With the study of a defect (r²SCAN+rVV10, against HSE06's band edges), we obtain for a C-for-N substitution in Sr2ZnN2 in I4/mmm a defect formation energy at mid-gap under the most favorable growth conditions of 2.66 eV, a photon energy at the acceptor emission maximum of 0.72 eV and a classical capture barrier of 0.37 eV.

With r²SCAN+rVV10, we obtain for a (103)-oriented surface of SrNi2Ge2 in I4/mmm (spin-paired calculation) a surface energy per unit area of 1.11 J m⁻².

With r²SCAN, we obtain for cubic double perovskite Ba2MgWO6 a calculated smallest direct band-gap energy E_g,dir of 3.38 eV.

With PBEsol ΔSCF, scaled to measurement, we obtain for SrHI in P4/nmm a Ce³⁺ 4f→5d_1 excitation energy of 2.98 eV and an E_em(Ce³⁺, 5d → 4f) of 2.49 eV.

With HSE06, we obtain for Cs2Zn3S4 in C222 a calculated smallest direct band-gap energy E_g,dir of 3.67 eV.

Calculations on Mg2RuH6 in Fm-3m with HSE06 yield a calculated energy band gap of 4.53 eV.

Calculations on YHTe in P-6m2 with r²SCAN+rVV10 yield a calculated density of 6.22 g/cm^3, an energy relative to competing phases of -107 meV/atom and a cohesion energy of 4.43 eV atom⁻¹.

With PBE, we obtain for SrTaN2 in R-3m a magnetic moment of 0.00 μB per atom.